When tetragonal Fe2Pt3Ni3 [P4mm, #99] is calculated with PET-OMat-S (machine-learned potential), the polycrystalline shear modulus in the Voigt-Reuss-Hill approximation is 90.18 GPa, the isotropic Young's modulus in the Voigt–Reuss–Hill (VRH) scheme is 222.1 GPa, the c11 is 230.7 GPa, the c12 is 101.2 GPa, the c13 is 97.38 GPa and the c33 is 192.1 GPa.

We ran r2SCAN on trigonal Sn3S2Se [P-3m1, #164] and found that its polycrystalline shear modulus in the Voigt-Reuss-Hill approximation is 32.04 GPa, its isotropic Young's modulus in the Voigt–Reuss–Hill (VRH) scheme is 80.81 GPa, its c11 is 96.88 GPa, its c12 is 29.65 GPa, its c13 is 42.84 GPa and its c33 is 82.97 GPa.

When rhombohedral Sb2Te3 [R-3m, #166] is calculated with SevenNet-l3i5+D3(BJ) (machine-learned potential), the polycrystalline shear modulus in the Voigt-Reuss-Hill approximation is 16.89 GPa, the isotropic Young's modulus in the Voigt–Reuss–Hill (VRH) scheme is 44.36 GPa, the c11 is 64.68 GPa, the c12 is 25.58 GPa, the c13 is 31.88 GPa and the c33 is 49.77 GPa. Experimentally, it has a shear modulus of 18 GPa (polycrystal, 300 K, resonant ultrasound) and a Young's modulus of 45 GPa (polycrystal, 300 K, resonant ultrasound).

When hexagonal Ni2Pd [P-6m2, #187] is calculated with EAM (force field), the polycrystalline shear modulus in the Voigt-Reuss-Hill approximation is 49.88 GPa, the isotropic Young's modulus in the Voigt–Reuss–Hill (VRH) scheme is 133.5 GPa, the c11 is 223.1 GPa, the c12 is 121.4 GPa, the c13 is 80.58 GPa and the c33 is 227.8 GPa.